First-principles data

RbPaF6 (space group Cmme) was studied in PBE0, where its calculated band-gap energy equals 7.30 eV.
ScBiS3 (space group R3c) (+2% biaxial strain in the (0001) plane, other dimensions held) was studied in LDA, where its calculated band-gap energy equals 1.57 eV.
Within HSE06+D3, B2S2O9 (space group C2) (at 3 GPa) is found to have a calculated band-gap energy of 9.45 eV.
Within PBEsol+DMFT, MoPt3 (space group Pm-3m) (-0.75% biaxial strain in the (001) plane) is found to have a calculated band-gap energy of 0.00 eV.
Fe3Pt2Pd (space group Imma) (spins ferromagnetic) was studied in GGA-PBEsol, where its calculated band-gap energy equals 0.00 eV.
Within HSE, Zr4SnC2Se (space group P-6m2) (-1.5% biaxial strain in the (0001) plane) is found to have a calculated band-gap energy of 0.00 eV.
PbNbNO2 (space group P4/mmm) was studied in r²SCAN, where its calculated band-gap energy equals 0.24 eV.
Within LDA, ordered As2Te1.5S1.5 (space group Cm) is found to have a calculated band-gap energy of 0.64 eV.
CaYPTe (space group R3m) was studied in HSE, where its calculated band-gap energy equals 1.03 eV.
Within PBE0, ZrSiO4 (space group Pmmm) (on the lattice of GeSiO4) is found to have a calculated band-gap energy of 4.01 eV. When unstrained ZrSiO4 (I41/amd) is measured, the band gap is 7.1 eV (estimate from synchrotron-excited luminescence spectra).
Within GFN1-xTB (tight binding), hexagonal diamond Si (space group P63/mmc) (+1.5% shear strain between [0001] and [1-100]) is found to have a calculated band-gap energy of 0.46 eV. When unstrained Si (4H, P63/mmc) is measured, the optical gap is 1.2 eV (single crystal).
BaMoAsO6 (space group P-31c) was studied in r²SCAN, where its calculated band-gap energy equals 0.41 eV.
Ti5Mo3C2N2 (space group C2) (+6.75% shear strain between [100] and [010]) was studied in HSE, where its calculated band-gap energy equals 0.00 eV.
Within HSE, Nb5CN4 (space group R-3m) is found to have a calculated band-gap energy of 0.00 eV.
SiO2 (space group Ia-3d) (-0.75% biaxial strain in the (111) plane) was studied in DD-PBE0, where its calculated band-gap energy equals 10.64 eV. In the lab, unstrained SiO2 (phase not stated) shows a band gap of 9.0 eV (indirect).
Within LDA, HfZr2S3Se3 (space group R3) (-0.5% uniaxial strain along [11-20]) is found to have a calculated band-gap energy of 0.50 eV.
TaW2S4Se2 (space group P3m1) was studied in HSE03, where its calculated band-gap energy equals 0.00 eV.
Within DD-RSH-CAM, C12H10Br2ZnN2O4 (space group P-1) is found to have a calculated band-gap energy of 4.96 eV.
Hf6ZrTiO2 (space group P4/mmm) was studied in HSE, where its calculated band-gap energy equals 0.00 eV.
Nb6AgAu3 (space group Amm2) was studied in vdW-DF2, where its calculated band-gap energy equals 0.00 eV.
Within r²SCAN, ordered Mg0.75Hg0.25S0.5Se0.5 (space group R3m) (on the lattice of Cd3HgS2Se2) is found to have a calculated band-gap energy of 1.36 eV.
Li2SiS2Se (space group Imm2) was studied in TASK, where its calculated band-gap energy equals 3.15 eV.
Cd6S2Se3Te (space group Cm) (+0.8% biaxial strain in the (001) plane) was studied in PBE0-1/3, where its calculated band-gap energy equals 2.46 eV.
Within HSE, NbMo2Ge2Si4 (space group Fmm2) is found to have a calculated band-gap energy of 0.00 eV.